DFT results

Experimentally, RbCrS2O8 (P-3) has a saturation moment per atom of 0.25 μB (powder, 1.8 K, magnetisation against field). With LDA+U, we obtain for RbCrS2O8 (P-3) a magnetic moment per atom of 0.2 μB/atom.
Calculations on MoFe3B4 (Pm) with MGGAC yield a magnetic moment per atom of 0.9 μB/atom.
Calculations on LaCmBr3Cl3 (P-6) (+1.5% axial strain in the [11-20] direction) with r2SCAN meta-GGA yield a magnetic moment per atom of 0.9 μB/atom.
With r2SCAN+rVV10, we obtain for VSn2S5Se (P3m1) a magnetic moment per atom of 0.1 μB/atom.
With r2SCAN meta-GGA, we obtain for zirconium manganese gallium silicide (ZrMn6GaSi5) (P-6m2) a magnetic moment per atom of 0.9 μB/atom.
Calculations on Cu8Ti3 intermetallic (C2/m) with DFT-LDA yield a magnetic moment per atom of 0.0 μB/atom.
Calculations on strontium vanadium sulfide (SrVS3) (Pm-3m) (constrained to the SrSiS3 lattice) with DFT-LDA yield a magnetic moment per atom of 0.0 μB/atom.
With mBJ, we obtain for K2BaMnV2O8 (P-3m1) (-1% (11-20) biaxial strain) a magnetic moment per atom of 0.4 μB/atom.
In the lab, unstrained CoFe (Pm-3m) shows a saturation moment per atom of 2.5 μB (0 K). With HSE12s, we obtain for B2 CoFe (Pm-3m) (+0.8% uniaxial strain along [001]) a magnetic moment per atom of 2.5 μB/atom.
With r2SCAN+rVV10, we obtain for MoPt2S6 (C2/m) (on the lattice of MoPt2Se6) a magnetic moment per atom of 0.2 μB/atom.
With HSE06 hybrid DFT, we obtain for MgCo2O3 (Cmmm) a magnetic moment per atom of 0.3 μB/atom.
With PBEsol+SOC, we obtain for Ag2MnF6 (C2/m) a magnetic moment per atom of 0.3 μB/atom.
With GGA-PBEsol, we obtain for europium tin zinc telluride (Eu3SnZnTe5) (R3m) (-1.5% (0001) biaxial strain) a magnetic moment per atom of 2.1 μB/atom.
Calculations on CoPt12Ni3 (P4/mmm) with SOGGA yield a magnetic moment per atom of 0.4 μB/atom.
Calculations on Cu3TeF8 (C222) with r2SCAN-L yield a magnetic moment per atom of 0.1 μB/atom.
Calculations on MoIn2SbO8 (Cmmm) with GGA-PBEsol yield a magnetic moment per atom of 0.1 μB/atom.